| formula | symmetry | system | observed | theory | remark | V/N [Å³/atom] |
|---|---|---|---|---|---|---|
| SiGe<sub>7</sub> | #115 | at 4.5 GPa | - | Tersoff (force field) | - | 21.2 |
| WGe<sub>2</sub> | #180 | - | - | DFT (r2SCAN) | - | 15.1 |
| MgAl2SnO6 | P-3m1 | - | - | DFT (LDA) | doubtful: it relaxed to a cell whose proportions differ from the given one's by over 8% | 10.7 |
| Si2GeC3 | Cm | +0.8% biaxial strain in the (100) plane | - | DFT-PBEsol | - | 11.1 |
| Pt<sub>3</sub>Ni<sub>2</sub>GeSi<sub>4</sub> | #38 | - | - | SevenNet-0 (machine-learned potential) | doubtful: it relaxed to a cell whose proportions differ from the given one's by over 8% | 14.7 |
| HfIn<sub>2</sub>F<sub>8</sub> | #12 | - | - | PET-MAD-S 1.6 (machine-learned potential) | - | 17.1 |
| ZrPtSi | #189 | - | ZrPtSi (Pnma): volume 16.17 Å³/atom (295 K, diffraction) | DFT (r2SCAN) | - | 16.4 |
| Mg<sub>3</sub>PbH<sub>2</sub> | #63 | - | - | DFT (r2SCAN) | - | 16.0 |